Simulation summary

With vdW-DF-C09, we obtain for SrBi2O4 in C2/m an energy of formation of -1.84 eV per atom.
With DFT (r2SCAN), we obtain for BeZn2CdSeTe3 in Pm (external pressure of 2 GPa) a lattice constant a of 7.291 Å, a lattice constant b of 4.167 Å, a lattice constant c of 7.315 Å, a density of 5.673 g/cm³, a mean distance to the nearest neighbour of 2.463 Å and a shortest distance from Be to its first shell of neighbours of 2.395 Å.
Calculations on In3AlPAs3 in R3m (-3% uniaxial strain along [1-100]) with DFT (r2SCAN) yield a volume of 26.0 Å³ per atom.
Calculations on In6Sb2Se3S in Amm2 with PET-OMAD-S (machine-learned potential) yield a highest zone-centre vibration of the computed cell of 203.4 cm⁻¹.
With DFT-PBEsol, we obtain for GaN (sheared by +4.5% between the [1-100] and [11-20] axes) a theoretical smallest direct gap of 1.753 eV. In the lab, unstrained GaN (wurtzite, P63mc) shows a band gap of 3.5 eV (300 K).
With DFT (r2SCAN), we obtain for MgAg2SiS4 in P-42m an elastic constant C13 of 53.79 GPa, an elastic constant C33 of 84.15 GPa, an elastic constant C44 of 23.55 GPa, a Poisson's ratio (Hill average) of 0.366, a longitudinal speed of sound in a polycrystal of 4.832 km/s and a transverse speed of sound in a polycrystal of 2.220 km/s.
With DFT-PBEsol, we obtain for CoNi3Ag2 in P2/m a lowest optical phonon at the zone centre (negative if imaginary) of 75.48 cm⁻¹.
With DFT-PBEsol, we obtain for CuPdZnGa in F-43m a density of states within about 0.2 eV of the Fermi level of 0.278 states/eV per atom, a mean Fermi velocity of 11.60 10⁵ m/s, a shear modulus (Hill average) of 27.35 GPa, a Young's modulus (Hill average) of 77.37 GPa, an elastic constant C11 of 156.0 GPa and an elastic constant C12 of 148.5 GPa.
With DFT-PBEsol, we obtain for CSi3 in Pmmn a density of states within about 0.4 eV of the Fermi level of 0.156 states/eV per atom and a highest zone-centre vibration of the computed cell of 780.4 cm⁻¹.
With rMGGAC, we obtain for HZnOF in Pnma a theoretical smallest direct gap of 3.490 eV.
Calculations on Li2MgGeSe4 in I-4 with DFT-PBEsol yield an elastic constant C33 of 43.79 GPa, an elastic constant C44 of 19.43 GPa, a highest zone-centre vibration of the computed cell of 360.9 cm⁻¹, a Poisson's ratio (Hill average) of 0.336, a longitudinal speed of sound in a polycrystal of 3.724 km/s and a transverse speed of sound in a polycrystal of 1.850 km/s.
With MS2, we obtain for ordered In0.25Ga0.25Al0.5As0.5Sb0.5 in P2 an energy of formation of -0.26 eV per atom.
With DFT-PBEsol, we obtain for ordered Hf0.5Ti0.5GeSi in C2 (remark: without LO-TO splitting) a top optical phonon of 368 cm⁻¹.
Calculations on BaZnGe in P63/mmc with PET-MAD-S 1.6 (machine-learned potential) yield a volume of 27.4 Å³ per atom. As measured, it has a volume of 27.68 Å³/atom (diffraction).
Calculations on TaMoRu3Pt3 in P-6m2 with rev-vdW-DF2 yield an energy of formation of -0.35 eV per atom.
Calculations on ScCu4Cd in F-43m ((110) in-plane biaxial strain of +2.4%) with hybrid DFT (HSE06) yield a density of states within about 0.2 eV of the Fermi level of 0.381 states/eV per atom, an energy relative to the unstrained cell of 10.18 meV/atom and a mean in-plane stress, positive in tension of 4.483 GPa.
With hybrid DFT (HSE06), we obtain for Li4CuSi in P4/mmm (with the lattice vectors of Au4CuSi) a density of states within about 0.2 eV of the Fermi level of 0.313 states/eV per atom.
Calculations on TaMoAs2 in Imm2 ((100) in-plane biaxial strain of +2%) with rSCAN yield a density of states within about 0.2 eV of the Fermi level of 0.363 states/eV per atom, a mean Fermi velocity of 4.595 10⁵ m/s, an energy relative to the unstrained cell of 12.77 meV/atom and a mean in-plane stress, positive in tension of 6.085 GPa.
With HSE12s, we obtain for Pt3GeSi2 in C222 (remark: doubtful) a lowest optical phonon at the zone centre (negative if imaginary) of 56.58 cm⁻¹.
With DFT-PBEsol, we obtain for K2RhO2F in P-3m1 a static permittivity of 8.4.
With MACE-MPA-0 (machine-learned potential), we obtain for Zr4NiGe in I422 (remark: without LO-TO splitting) a top optical phonon of 195 cm⁻¹.
With DFT (r2SCAN), we obtain for Li6SbO5I in F-43m a lowest optical phonon at the zone centre (negative if imaginary) of 86.97 cm⁻¹, a mean electronic relative permittivity of 3.319, a long-wavelength refractive index (mean over directions) of 1.822 and a birefringence (extraordinary less ordinary index) of 0.000.
Calculations on CaLaNi2As2 in P-3m1 with r2SCAN+rVV10 yield a density of states within about 0.2 eV of the Fermi level of 0.385 states/eV per atom.
Calculations on MgNiZn in Imma with PET-OMat-S (machine-learned potential) yield an energy of formation of -0.27 eV per atom.